First-principles data

trigonal TaMoN$_2$ (P$\bar{3}$m1, no. 164) | RPBE | N(E) within ~0.2 eV of E$_F$ 0.410 states/eV per atom | Fermi velocity averaged over the Fermi surface 5.987 10⁵ m/s
trigonal Ge$_2$SbGaTe$_5$ (P3m1, no. 156) | rev-vdW-DF2 | N(E) within ~0.2 eV of E$_F$ 0.304 states/eV per atom
L12 FeNi3 (Pm-3m), +1.5% uniaxial strain along [111] | DFT-r2SCAN | N(E) within ~0.2 eV of E$_F$ 0.589 states/eV per atom | Fermi velocity averaged over the Fermi surface 3.877 10⁵ m/s | spin polarization P close to the Fermi level -58.10 % | max. atomic spin moment m$_s$ 3.145 μ_B [experimental value: unstrained FeNi3 (Pm-3m): ordered moment 2.97 μB (for Fe, neutron diffraction)]
tetragonal Pb$_2$MnFeO$_6$ (P4/mmm, no. 123) | DFT (LDA) | N(E) within ~0.2 eV of E$_F$ 0.439 states/eV per atom | spin polarization P close to the Fermi level 27.76 % | max. atomic spin moment m$_s$ 2.595 μ_B
Pt6Ge2Si (P-6) | r2SCAN+SOC | N(E) within ~0.2 eV of E$_F$ 0.202 states/eV per atom
K2MoCl6 (Fm-3m), +2.25% biaxial strain in the (111) plane | DFT-PBEsol | N(E) within ~0.2 eV of E$_F$ 0.566 states/eV per atom | spin polarization P close to the Fermi level 100 % | max. atomic spin moment m$_s$ 1.562 μ_B | strain energy 1.247 meV per atom | ⟨σ$_∥$⟩ (tension positive) 0.642 GPa
rhombohedral Pt$_3$NiAl$_4$ (R3, no. 146) | DFT-PBE (remark: doubtful) | N(E) within ~0.2 eV of E$_F$ 0.205 states/eV per atom
trigonal SnNbS$_4$ (P3m1, no. 156), at the lattice parameters of SnPtS$_4$ | r2SCAN+D3(BJ) | N(E) within ~0.2 eV of E$_F$ 0.429 states/eV per atom
W4SiGe5 (Imm2) | DFT-r2SCAN (remark: doubtful) | N(E) within ~0.2 eV of E$_F$ 0.618 states/eV per atom
NiB (P63/mmc), +1% biaxial strain in the (0001) plane | RPBE | N(E) within ~0.2 eV of E$_F$ 0.569 states/eV per atom | Fermi velocity averaged over the Fermi surface 3.657 10⁵ m/s | strain energy 1.094 meV per atom | ⟨σ$_∥$⟩ (tension positive) 2.306 GPa
trigonal Cd$_2$FeClBr$_5$ (P3m1, no. 156) | DFT (LDA) | N(E) within ~0.2 eV of E$_F$ 0.616 states/eV per atom | spin polarization P close to the Fermi level -100 % | max. atomic spin moment m$_s$ 3.354 μ_B
kagome FeGe | DFT-PBE | N(E) within ~0.2 eV of E$_F$ 0.772 states/eV per atom | spin polarization P close to the Fermi level -48.09 % | max. atomic spin moment m$_s$ 1.410 μ_B [experimental value: ordered moment 1.7 μB (hexagonal, for Fe, neutron diffraction)]
CdHgSe2 (P4/mmm) | DFT-PBE | N(E) within ~0.2 eV of E$_F$ 0.341 states/eV per atom | Fermi velocity averaged over the Fermi surface 5.483 10⁵ m/s
tetragonal BaPdNiAs$_2$ (I$\bar{4}$m2, no. 119), biaxially strained by +1% in the (110) plane, cell otherwise fixed | vdW-DF | N(E) within ~0.2 eV of E$_F$ 0.776 states/eV per atom | strain energy 1.789 meV per atom | ⟨σ$_∥$⟩ (tension positive) 1.036 GPa
tetragonal InAuSb$_2$ (P$\bar{4}$m2, no. 115) | revPBE | N(E) within ~0.2 eV of E$_F$ 0.535 states/eV per atom | Fermi velocity averaged over the Fermi surface 6.308 10⁵ m/s
PdPtTe2 (P-3m1), -1.2% uniaxial strain along [1-100] | DFT-PBEsol | N(E) within ~0.2 eV of E$_F$ 0.505 states/eV per atom | strain energy 0.616 meV per atom | axial stress under uniaxial loading (tensile positive) -0.760 GPa